At the r²SCAN level, SrPd2In5 [Immm] shows a volume of 23.6 Å³/atom. According to r2SCAN+U, Mn5V4O12 [C2/c] has a volume of 11.1 Å³/atom. According to r²SCAN, Y15WAu16 [Fm-3m] (no spin) has a volume of 22.6 Å³/atom. According to r²SCAN, ScCuZn [Amm2] has a volume of 15.6 Å³/atom. At the r²SCAN level, titanium arsenide (TiAs) [P6_3/mmc] shows a volume of 17.3 Å³/atom. At the r2SCAN+rVV10 level, LaCO [C2/m] shows a volume of 17.1 Å³/atom. At the r²SCAN level, Be36Si(CN2)35N2 [I-42m] shows a volume of 9.5 Å³/atom. According to r²SCAN, Sr3Al2Si2 [Immm] has a volume of 28.0 Å³/atom. When Sr3Al2Si2 (Immm) is measured, the volume is 26.64 Å³/atom (diffraction). At the r²SCAN level, Mn3Co4Ge [I4/mmm] shows a volume of 11.5 Å³/atom. At the r²SCAN level, anti-NiAs-type rhodium monoboride shows a volume of 10.1 Å³/atom. At the r²SCAN level, KRh2B2 [I4/mmm] shows a volume of 17.9 Å³/atom. At the PBEsol level, Ta3AlC2 MAX phase shows a volume of 13.0 Å³/atom. Experiment gives it a volume of 13.32 Å³/atom (293 K, diffraction). According to r2SCAN+rVV10, Sc3PbC [Pm-3m] has a volume of 18.6 Å³/atom. At the r²SCAN level, GdHfRh2 [Fm-3m] shows a volume of 18.7 Å³/atom. At the r²SCAN level, MgPd3 [I4/mmm] shows a volume of 15.2 Å³/atom. At the r2SCAN+rVV10 level, LiMnF6 [R-3] shows a volume of 10.7 Å³/atom. At the HSEsol level, Ba15Zr4Ti12SnO48 [Cm] shows a volume of 13.0 Å³/atom. According to r²SCAN, Sc3InS6 [C2/c] has a volume of 21.8 Å³/atom. According to r²SCAN, NaLi2In6 [Immm] has a volume of 24.0 Å³/atom. According to r2SCAN+rVV10, Sn2SiSe6 [Ibam] has a volume of 30.5 Å³/atom. According to r2SCANh, Pb16ThTi7O32 [Cm] has a volume of 18.1 Å³/atom. According to r²SCAN, Sc3GaO6 [P1] has a volume of 11.4 Å³/atom. According to r²SCAN, Ta2Nb3Mo2 [R-3m] has a volume of 17.2 Å³/atom. At the r²SCAN level, Zr4Cu4Si4As4H [P4mm] (ISPIN = 1) shows a volume of 15.4 Å³/atom.